compound; space group; case; theory; remark; result; experimental value
Cl; Cmce; at 2 GPa; PET-OMAD-S+D3(BJ) (machine-learned potential); -; lowest Γ-point phonon frequency excluding acoustic modes (imaginary reported as negative) 28.94 1/cm; -
ordered SnS0.75Se0.25; I4/mmm; -; r2SCAN+SOC; doubtful: the gap is so narrow that the bands may be crossed or inverted; theoretical direct band gap 0.153 eV; SnS0.75Se0.25 (alloy, orthorhombic, Pnma): smallest direct gap = 1.2 eV (film, UV-Vis transmission)